DFT results

Compound; Space group; System; Theory; Remark; Volume [Å³ per atom]; expt.
La2TiFeO6; P4/mmm, #123; -; PET-OMat-S (machine-learned potential); -; 12.2; -
wurtzite InP; P63mc, #186; -1.6% uniaxial strain parallel to [1-100]; SevenNet-l3i5 (machine-learned potential); -; 26.2; unstrained InP (F-43m): volume 25.03 Å³/atom (diffraction)
PdPt2; P-3m1, #164; -; SevenNet-l3i5 (machine-learned potential); -; 15.6; -
PdGeO2; R-3m; +1.2% biaxial strain in the (0001) plane; DFT-PBEsol; -; 12.2; -
hexagonal close-packed Ag; -; initially HCP; PET-OMAD-S (machine-learned potential); -; 16.6; volume 17.81 Å³/atom (diffraction)
Sc2Se3; Pnma, #62; -; DFT-r2SCAN; -; 21.3; -
Mg4Mn12CdGa12; I-43m, #217; -; DFT-PBE; -; 15.4; -
2H-Ge; -; biaxial ε∥ = -0.75%, (0001) plane; GFN1-xTB (tight binding); -; 24.1; unstrained Ge (Fd-3m): volume 22.64 Å³/atom (298 K, diffraction)
Cu2As; P4/nmm, #129; -; DFT-PBEsol; -; 13.8; volume 14.21 Å³/atom (diffraction)
MnS2; Fd-3m, #227; -; MACE-MPA-0 (machine-learned potential); -; 18.8; MnS2 (Pa-3): volume 18.76 Å³/atom (diffraction)
A-type La2O3; -; -; LAK; -; 17.0; La2O3 (Ia-3): volume 18.62 Å³/atom (diffraction)
Zr3N2O3; Cmc21, #36; -; MACE-MPA-0 (machine-learned potential); -; 14.8; -
spinel CdAl2O4; Fd-3m, #227; -1.6% uniaxial strain parallel to [001]; MACE-MPA-0 (machine-learned potential); -; 10.8; -
CuSn4; Ccce, #68; biaxial ε∥ = -3%, (010) plane; PET-MAD-S 1.6 (machine-learned potential); doubtful; 24.0; -
Nb2CN; Pmmm, #47; +2.25% uniaxial strain parallel to [010]; DFT-PBE; -; 11.2; -
Mg2SiO4; I4/mmm, #139; pressure: 2.5 GPa; PBE+D3(BJ); -; 9.0; Mg2SiO4 (Pnma) at ambient pressure: volume 10.37 Å³/atom (295 K, diffraction)